Computed values

CdI2-type FeI₂ by rVV10 -> magnetic moment per atom 1.33 μB per atom
Nb1 Se4 V1 (P2₁/c) by r²SCAN -> magnetic moment per atom 0.33 μB per atom
CdCoF4 (Cmmm), (010) surface, 6.9 Å film by RPBE -> magnetic moment per atom 0.50 μB per atom
Ge1 Mn1 Pd1 (P6̄2m) by GGA-PBE -> magnetic moment per atom 1.09 μB per atom; vs experimental value: saturation moment per atom = 1.167 μB (powder, 6 K, saturation magnetization)
Heusler Ni₂MnIn, (110) facet, 4.2 Å thin film by RPBE -> magnetic moment per atom 1.14 μB per atom
Co1 Fe2 Ni1 (Pmmm) by GGA-PBE -> magnetic moment per atom 1.86 μB per atom
Co1 Na2 O4 Ru1 (C2/m), (010) facet, 6.1 Å thin film by GGA-PBE (remark: doubtful) -> magnetic moment per atom 0.56 μB per atom
Nb1 O4 Ti1 (Pnc2), (010) facet, 7.0 Å thin film by r²SCAN -> magnetic moment per atom 0.16 μB per atom
N5 Ti2 V1 Zr2 (Imm2) by vdW-DF-cx -> magnetic moment per atom 0.04 μB per atom
Fe1 Mn1 Te2 (P4̄m2), nanosheet, 1-layer slab by rev-vdW-DF2 -> magnetic moment per atom 0.96 μB per atom
FeGe2 (I4/mcm), (101) surface, 7.5 Å film by GGA-PBEsol (remark: not the ground state) -> magnetic moment per atom 0.44 μB per atom
Fe2CoPd (P4/mmm), (110) surface, 3.8 Å film by GGA-PBEsol -> magnetic moment per atom 1.99 μB per atom
L10 CoPt, (101) facet, 13.1 Å thin film by WC -> magnetic moment per atom 1.15 μB per atom
Co2 Mn1 Ti1 (Fm3̄m) by r²SCAN (remark: doubtful) -> magnetic moment per atom 1.25 μB per atom
C2 Mo3 N2 Ti1 (P3m1) by HSEsol -> magnetic moment per atom 0.10 μB per atom
Co6 Fe4 Mn1 Ni5 (Fmmm) by DFT-LDA (remark: doubtful) -> magnetic moment per atom 1.07 μB per atom
PbCrO4 (Cmmm) by GGA-PBEsol -> magnetic moment per atom 0.33 μB per atom
Pd2Ni5 (C2/m), (100) surface, 4.0 Å film by GGA-PBEsol -> magnetic moment per atom 0.63 μB per atom
Rh, (111) slab, approximately 11 Å thick, with Co on the outermost Rh sites by GGA-PBEsol -> magnetic moment per atom 0.90 μB per atom
Co1 Ni1 (P6̄m2), (112̄0) facet, 8.6 Å thin film by r²SCAN -> magnetic moment per atom 1.30 μB per atom
Cs1 I3 Ti1 (Pm3̄m) by RPBE -> magnetic moment per atom 0.40 μB per atom
Au, (111) slab, approximately 12 Å thick, with Ni on the outermost Au sites by r²SCAN -> magnetic moment per atom 0.32 μB per atom
B2 HfCo (Pm3̄m) by GGA-PBEsol (remark: not the ground state) -> magnetic moment per atom 0.35 μB per atom
Ag1 Cr1 Se1 Te1 (Cm) by GGA-PBEsol -> magnetic moment per atom 0.76 μB per atom